Computed values

6H-SiC by SevenNet-l3i5 (machine-learned potential) -> cell volume per atom 10.5 A^3/atom; vs expt.: volume = 10.36 Å³/atom (6-layer polytype, diffraction)